compound & space group & system & functional & remark & result & experiment \\
\hline
TiZrTaSe6 & - & sheet & r2SCAN & - & electron work function 5.17 eV & - \\
GaAl5Sb6 & Pmm2 & neutral Sb vacancy (site 4 of 4), 48-atom cell & r2SCAN & - & average nearest-neighbor outward relaxation at the defect site -0.361 Å; largest displacement magnitude among host-lattice atoms 0.496 Å & - \\
cubic Ag1 Ca1 In1 Y1 & F-43m & neutral vacancy on the silver sublattice (V_{Ag}), 32-atom supercell, referenced to the pure elements & HSE06 & doubtful: it includes the strain energy of another functional's geometry & formation energy 1.02 eV & - \\
TiNb2C & P63/mmc & - & HISS & - & near-Fermi-level density of states (DOS, window half-width ≈ 0.2 eV) 0.784 states/eV per atom & - \\
monoclinic Hg1 Se2 Te1 & C2/m & - & MVS & doubtful & m_e* 0.27 m_e & - \\
(110) orthorhombic Ga1 Hf2 Zn2 surface & Cmmm & thickness t = 8.0 Å & rev-vdW-DF2 & - & electron work function 4.03 eV & - \\
tetragonal Ca1 Cd3 O4 & P4/mmm & neutral vacancy on the calcium sublattice (V_{Ca}), 32-atom supercell, referenced to the pure elements & PBEsol & - & formation energy 8.30 eV & - \\
WPtAg & P4/nmm & - & HSE06 & - & theoretical E_gap 0.00 eV & - \\
monoclinic Au3 Co2 Fe2 Ni5 & Cm & - & MACE-MPA-0 (machine-learned potential) & - & K_0 167 GPa & - \\
tetragonal ordered Hf₀.₂₅Zr₀.₇₅O₂ & I-42m & - & PBEsol & - & median optical transition energy 8.174 eV & - \\
tetragonal ordered Rb₀.₅K₀.₅CdAs & P4mm & - & LC-ωPBE & - & theoretical largest E_g near the Fermi energy 4.872 eV; theoretical E_LUMO − E_HOMO 4.872 eV & - \\
AgCrTe2 & R-3m & (10-10) surface, 4.5 Å film & PBEsol & - & specific surface energy 0.49 J m-2 & - \\
monoclinic Pd5 Pt2 & C2/m & - & r2SCAN+SOC & - & near-Fermi-level density of states (DOS, window half-width ≈ 0.4 eV) 1.522 states/eV per atom & - \\
(110) tetragonal In3 Te1 surface & P4/mmm & thickness t = 8.3 Å & r2SCAN & - & electron work function 4.30 eV & - \\
YAgSe2 & P212121 & (001) surface, 6.8 Å film & HSE03 & - & E_vac − E_VBM 6.77 eV & - \\
(110) tetragonal ordered Mg₀.₅Zn₀.₅Se surface & I-42d & thickness t = 4.1 Å & r2SCAN & - & electron affinity 3.10 eV & - \\
A15 Nb₃Si & Pm-3n & substitutional rhenium on the niobium site (Re_{Nb}), 1 in every 24 substituted & r2SCAN+rVV10 & - & near-Fermi-level density of states (DOS, window half-width ≈ 0.4 eV) 0.939 states/eV per atom & - \\
rock salt strontium polonide & - & - & PBEsol & - & cell volume per atom 38.6 Å3/atom & volume 39.23 Å³/atom (diffraction) \\
(100) monoclinic Co1 Pd2 surface & C2/m & thickness t = 19.4 Å & PBEsol & - & theoretical E_gap 0.00 eV & - \\
cubic Cu4 Li1 Zr1 & F-43m & - & PBEsol & - & E_f -0.10 eV atom⁻¹ & - \\
tetragonal Ba1 Nb7 O9 & P4/mmm & substitutional cadmium on the niobium site (Cd_{Nb}) (site 3 of 3), 14.3% Cd doping & r2SCAN & - & a 4.203 Å; unit cell dimension c 12.67 Å; ⟨d⟩ from the doped site to its 4 NNs 2.224 Å; ΔV_atom/V_atom 1.955 % & - \\
RhCu5 & P4/mmm & (110) surface, 11.0 Å film & HISS & - & near-Fermi-level density of states (DOS, window half-width ≈ 0.2 eV) 0.289 states/eV per atom & - \\
TaMoN & P4/nmm & Se substituting for N, 1 in 8 & HSE06 & - & near-Fermi-level density of states (DOS, window half-width ≈ 0.4 eV) 0.214 states/eV per atom & - \\
AgNCO & R-3 & Co substituting for Ag, 8.33% Co & PBEsol & - & total spin magnetic moment of the cell 2 μB; largest atomic spin magnetic moment 1.691 μB & - \\